TlGaSSe, isolated sheet | DFT-PBE (remark: doubtful) | electron affinity χ 4.85 eV
orthorhombic CrMoN₂ (Pmm2, no. 25) | MACE-MPA-0 (machine-learned potential) | B_0 346 GPa
Ta3S2 (Aem2) | CHGNet 0.3.0 (machine-learned potential) | cell volume per atom 18.4 A^3/atom [experiment: volume = 18.05 Å³/atom (diffraction)]
orthorhombic CaZrSi₂ (Amm2, no. 38), under biaxial strain of +2% in the (001) plane | DFT-PBEsol | cell volume per atom 20.1 A^3/atom
hexagonal MoReTe₄ (P-6m2, no. 187), P = 3 GPa | rVV10 | lattice parameter a 3.593 Å | unit-cell parameter c 13.46 Å | density 8.745 g/cm3 | average nearest-neighbor distance 2.735 Å
tetragonal In₂NiF₄ (I4/mmm, no. 139) | DFT-r2SCAN (remark: not the ground state) | harmonic mean of the directional hole effective masses 1.321 m0 | largest single-site spin moment (m_max) 1.718 Bohr magnetons
Sn2AsF (Pmn21), at 1 GPa | GW (G0W0 from PBEsol) | calculated smallest direct gap 0.996 eV
MgY2O4 (I4/mmm), on the lattice of MgLa2O4 | DFT-r2SCAN | calculated bandgap 3.17 eV
orthorhombic Ca₃ZnF₈ (Cmmm, no. 65) | SevenNet-l3i5 (machine-learned potential) | B_0 71 GPa
wurtzite zinc monoselenide (P6₃mc, no. 186) | r2SCAN+D3(BJ) | harmonic mean of the directional hole effective masses 0.336 m0 [experiment: ZnSe (zincblende, F-43m): hole mass = 0.6 m_e]
tetragonal BaAl₂HfO₆ (P4/mmm, no. 123) | HSEsol | calculated smallest direct gap 3.969 eV
rhombohedral Lu₂GaAlO₆ (R3, no. 146) | DFT-PBEsol | harmonic mean of the directional hole effective masses 2.422 m0 | G_H 84.83 GPa | Hill Young's modulus E_H 216.6 GPa | single-crystal elastic constant C11 346.7 GPa | single-crystal elastic constant C12 170.2 GPa
trigonal Hf₅VC₄ (P-3m1, no. 164) | PET-OMat-S (machine-learned potential) | cell volume per atom 14.5 A^3/atom
orthorhombic Cu₂CoPtAl₄ (Cmmm, no. 65) | MACE-MPA-0 (machine-learned potential) (remark: doubtful: it relaxed to a cell whose proportions differ from the given one's by over 8%) | G_H 47.82 GPa | Hill Young's modulus E_H 130.2 GPa | Poisson's ratio from the Hill-averaged bulk and shear moduli 0.361 | aggregate compressional wave velocity V_P 5.314 km s⁻¹ | shear sound speed (polycrystalline) 2.480 km s⁻¹ | Debye temperature Θ_D from the average sound velocity 353.0 K
monoclinic HfCSe₄ (C2/m, no. 12) | DFT-PBEsol | density 5.818 g/cm3 | average nearest-neighbor distance 2.077 Å | lattice parameter a 11.79 Å | unit cell dimension b 6.142 Å | unit-cell parameter c 8.324 Å | β (conventional cell) 106.4 degrees
orthorhombic HgGeSe₂ (Pmn2₁, no. 31), under biaxial strain of -1.2% in the (001) plane | PET-MAD-S 1.6+D3(BJ) (machine-learned potential) (remark: doubtful: it relaxed to a cell whose proportions differ from the given one's by over 8%) | cell volume per atom 24.3 A^3/atom
trigonal SnSi₅C₆ (P3m1, no. 156) | PW91 | calculated bandgap 0.89 eV
δ2-molybdenum mononitride | PBE+rVV10L | density of states within about 0.2 eV of the Fermi energy 0.483 states/eV per atom | mean carrier speed at the Fermi energy 6.899 10⁵ m/s
beta-trisilicon tetranitride, P = 6 GPa | PBE+D3(BJ) | calculated bandgap 4.20 eV [experiment: Si3N4 (amorphous) at ambient pressure: band gap = 5.0 eV (stoichiometric)]
cubic barium lead oxide (Pm-3m, no. 221) | DFT-PBE | aggregate compressional wave velocity V_P 4.746 km s⁻¹ | shear sound speed (polycrystalline) 2.744 km s⁻¹ | Debye temperature Θ_D from the average sound velocity 356.5 K [experiment: BaPbO3 (phase not stated): Debye temperature = 166 K (oxygen-deficient, n-type)]
trigonal MgZn₃O₄ (P3m1, no. 156), under biaxial strain of +1.6% in the (0001) plane | DFT-PBEsol | average electron effective mass 0.19 m0
rutile titanium(IV) oxide (P4₂/mnm, no. 136), applied [110]–[001] shear of +1.8% | rigid-ion Morse (force field) | lowest zone-centre optic mode frequency (negative when imaginary) 224.9 cm⁻¹
HfTiO4 (I41md) | DFT-PBE | harmonic mean of the directional hole effective masses 2.368 m0
CdMnTe2 (P-3m1) | LDA (VWN) | density of states within about 0.2 eV of the Fermi energy 0.687 states/eV per atom | mean carrier speed at the Fermi energy 3.608 10⁵ m/s | spin polarization near E_F -11.60 % | largest single-site spin moment (m_max) 3.834 Bohr magnetons
Pb2MnVO6 (Pmm2) | RPBE (remark: doubtful: it includes the strain energy of another functional's geometry) | formation enthalpy -1.59 eV atom⁻¹
orthorhombic MnFe₃Ni₃Co (Pmm2, no. 25), P = 6 GPa | DFT-r2SCAN | cell volume per atom 11.2 A^3/atom
cubic perovskite caesium magnesium fluoride, under biaxial strain of +2.4% in the (001) plane | DFT (LDA) | calculated smallest direct gap 6.527 eV
monoclinic TaNbMo₂S₈ (Pm, no. 6), -2.4% uniaxial strain parallel to [010] | r2SCAN+D3(BJ) | lattice parameter a 5.691 Å | unit cell dimension b 3.180 Å | unit-cell parameter c 12.24 Å | density 5.485 g/cm3 | average nearest-neighbor distance 2.414 Å | minimum first-shell distance around Ta 2.424 Å
rhombohedral Hf₂CN (R-3m, no. 166) | DFT-PBE | density of states within about 0.2 eV of the Fermi energy 0.227 states/eV per atom | mean carrier speed at the Fermi energy 8.931 10⁵ m/s | free-carrier plasma energy averaged over all directions 6.782 eV | Drude ħω_p (ab-plane component) 6.880 eV | unscreened plasma frequency along c 6.583 eV | bulk resistivity × MFP, directional mean 10.45 10⁻¹⁶ Ω m²
W2Se3S (Cm), -1.5% biaxial strain in the (100) plane | GW (G0W0 from PBE) | calculated smallest direct gap 1.598 eV
2H-tungsten(IV) selenide (P6₃/mmc, no. 194) | GLLB-SC | calculated bandgap 1.35 eV [experiment: band gap = 1.16 eV (single crystal, indirect, photocurrent spectroscopy)]
rhombohedral GaP (gallium monophosphide) (R-3m, no. 166), P = 8 GPa | DFT (LDA) | lowest zone-centre optic mode frequency (negative when imaginary) 59.64 cm⁻¹ | mean high-frequency relative permittivity 12.06 | long-wavelength refractive index n_∞ averaged over polarisation directions 3.473 [experiment: GaP (F-43m) at ambient pressure: electronic permittivity = 9.1 (optical dielectric constant); GaP (zincblende, F-43m) at ambient pressure: refractive index = 3.452 (300 K)]